Calculated properties

ordered Mg0.2Hg0.8Te(100) (I-4m2) by r2SCAN meta-GGA → surface energy σ 0.20 J/m²
Y6Co2Hg (Immm) by r2SCAN meta-GGA → site magnetic moment (max.) 1.13 μB, magnetisation μ0M 0.00 T, absolute spin polarisation at the Fermi level 0.00 %, energy of the lowest non-ferromagnetic order relative to the ferromagnetic state -21 meV per magnetic atom
Tl2Sc3Te6 (C2/m) by r2SCAN meta-GGA → specific surface energy of the easiest face in its most favourable termination 0.15 J/m²
LiPdSn2 (R3m) by r2SCAN+rVV10 → atomic volume 21.0 Å³/atom
LaSb3O9 (Cmcm) by HSE06 hybrid DFT → theoretical Eg (direct) 3.60 eV, theoretical electronic band gap Eg with SOC included 3.60 eV
La5Sb4Br (Immm) by r2SCAN+rVV10 → atomic volume 33.7 Å³/atom
diopside (calcium magnesium metasilicate) (C2/c) by r2SCAN+rVV10 → atomic volume 10.9 Å³/atom [measured: volume = 10.98 Å³/atom (diffraction)]
Y15ScMo16O48(010) (Cm) by r2SCAN+U (remark: may be polar) → surface energy σ 1.84 J/m²